First-principles data

[r²SCAN] CdIn2S4 in Fd-3m: a-axis length = 10.918 angstrom [measured: a = 10.797 Å]
[r²SCAN0] tetradymite-type Sb2Te2Se in R-3m: a-axis length = 4.187 angstrom, lattice parameter c = 31.539 angstrom [measured: a = 4.188, c = 29.937 Å (302 K, diffraction)]
[optB88-vdW] Cu2ZnSnSe4 in I-42m: a-axis length = 5.758 angstrom, lattice parameter c = 11.529 angstrom [measured: a = 5.696, c = 11.385 Å]
[revTPSS] Cs3Bi2I6Cl3 in P-3m1: a-axis length = 8.359 angstrom, lattice parameter c = 10.153 angstrom [measured: a = 8.244, c = 10.034 Å (trigonal layered <111> halide perovskite, 300 K, synchrotron powder XRD refinement)]
[PBE0] MgTe2O5 in Pbcn: a-axis length = 7.304 angstrom, b = 10.729 angstrom, lattice parameter c = 5.973 angstrom [measured: a = 7.239, b = 10.658, c = 5.988 Å (295 K, diffraction, on the paper's own axes)]
[LAK] Heusler Ni2MnSn in Fm-3m: a-axis length = 6.135 angstrom [measured: a = 6.048 Å (L2_1 (Heusler))]
[HSE06+D3] LaIr3 in R-3m: a-axis length = 5.290 angstrom, lattice parameter c = 26.157 angstrom [measured: a = 5.32, c = 26.34 Å (rhombohedral PuNi3 type, hexagonal setting, diffraction)]
[optB88-vdW] Fe2As in P4/nmm: a-axis length = 3.627 angstrom, lattice parameter c = 5.824 angstrom [measured: a = 3.634, c = 5.985 Å (Cu2Sb type)]
[LDA] YInO3 in P63cm: a-axis length = 6.210 angstrom, lattice parameter c = 12.113 angstrom [measured: a = 6.26, c = 12.249 Å (hexagonal YMnO3 type)]
[r²SCAN] NH4Cl in P-43m: a-axis length = 3.829 angstrom
[revPBE+D3] Eu3In2P4 in Pnnm: a-axis length = 6.346 angstrom, b = 15.735 angstrom, lattice parameter c = 4.249 angstrom [measured: a = 6.699, b = 16.097, c = 4.271 Å (90 K, diffraction, on the paper's own axes)]
[r²SCAN0] calcite CaCO3: a-axis length = 4.980 angstrom, lattice parameter c = 16.955 angstrom [measured: a = 4.99, c = 17.064 Å (calcite I, 300 K, hexagonal setting, energy-dispersive powder XRD)]
[HSEsol] corundum-type V2O3: a-axis length = 4.961 angstrom, lattice parameter c = 13.789 angstrom [measured: a = 4.942, c = 13.99 Å (diffraction)]
[SCAN] Pd2HfIn in Fm-3m: a-axis length = 6.506 angstrom [measured: a = 6.534 Å (polycrystal, powder X-ray diffraction)]
[r²SCANh] Hg3Se2Br2 in C2/m: a-axis length = 17.901 angstrom, b = 9.541 angstrom, lattice parameter c = 9.888 angstrom, beta = 90.63 degrees [measured: a = 17.529, b = 9.408, c = 9.775 Å (on the paper's own axes)]
[BEEF-vdW] RbPSe6 in Pca2_1: a-axis length = 12.435 angstrom, b = 7.088 angstrom, lattice parameter c = 11.864 angstrom [measured: a = 11.776, b = 6.858, c = 11.46 Å (293 K, diffraction, on the paper's own axes)]
[revTPSS] type-a KCuF3: a-axis length = 5.870 angstrom, lattice parameter c = 7.871 angstrom [measured: a = 5.855, c = 7.852 Å (tetragonal distorted perovskite, X-ray diffraction)]
[r²SCAN+D3] ZrIr in Pm-3m: a-axis length = 3.279 angstrom [measured: a = 3.318 Å (B2)]
[MS2] NiSO4 in Cmcm: a-axis length = 5.150 angstrom, b = 7.851 angstrom, lattice parameter c = 6.321 angstrom [measured: a = 5.155, b = 7.842, c = 6.338 Å (diffraction, on the paper's own axes)]
[HSE06+D3] AsI3 in R-3: a-axis length = 7.036 angstrom, lattice parameter c = 19.963 angstrom [measured: a = 7.248, c = 21.548 Å (rhombohedral)]
[PBE0] delafossite PdCrO2: a-axis length = 2.937 angstrom, lattice parameter c = 17.961 angstrom [measured: a = 2.923, c = 18.093 Å (delafossite, 300 K, hexagonal setting, synchrotron X-ray powder diffraction)]
[optB86b-vdW] GdPd in Cmcm: a-axis length = 3.745 angstrom, b = 10.635 angstrom, lattice parameter c = 4.523 angstrom [measured: a = 3.736, b = 10.55, c = 4.548 Å (diffraction, on the paper's own axes)]
[rev-vdW-DF2] RbCaF3 in Pm-3m: a-axis length = 4.462 angstrom [measured: a = 4.455 Å (cubic perovskite)]
[optB86b-vdW] chalcopyrite AgFeSe2 in I-42d: a-axis length = 5.877 angstrom, lattice parameter c = 10.855 angstrom
[r²SCAN+D4] CsYCdSe3 in Cmcm: a-axis length = 4.260 angstrom, b = 15.969 angstrom, lattice parameter c = 11.125 angstrom [measured: a = 4.239, b = 15.819, c = 11.064 Å (153 K, diffraction, on the paper's own axes)]
[BLYP] GaCl3 in C2/m (remark: it relaxed far from the starting structure): a-axis length = 18.972 angstrom, b = 12.711 angstrom, lattice parameter c = 11.609 angstrom, beta = 131.49 degrees
[BEEF-vdW] AgSbO3 in Fd-3m: a-axis length = 10.484 angstrom [measured: a = 10.32 Å (pyrochlore type, X-ray powder diffraction)]
[r²SCAN+D4] rock-salt CsF in Fm-3m: a-axis length = 5.996 angstrom [measured: a = 6.01 Å (rock-salt, 298 K)]
[LDA] Rb2In2(Te4O10)(TeO3)2 in P-1: a-axis length = 5.710 angstrom, b = 7.383 angstrom, lattice parameter c = 10.920 angstrom, α = 79.24 degrees, beta = 89.48 degrees, γ = 70.75 degrees
[GGA-PBE] NaCl-type LiBr: a-axis length = 5.505 angstrom [measured: a = 5.49 Å (298 K)]
[BLYP] NaAlGe in P4/nmm: a-axis length = 4.264 angstrom, lattice parameter c = 7.489 angstrom [measured: a = 4.163, c = 7.415 Å (anti-PbFCl type, tetragonal, XRD)]
[B3LYP] Li3Al2 in R-3m: a-axis length = 4.451 angstrom, lattice parameter c = 14.264 angstrom [measured: a = 4.508, c = 14.259 Å]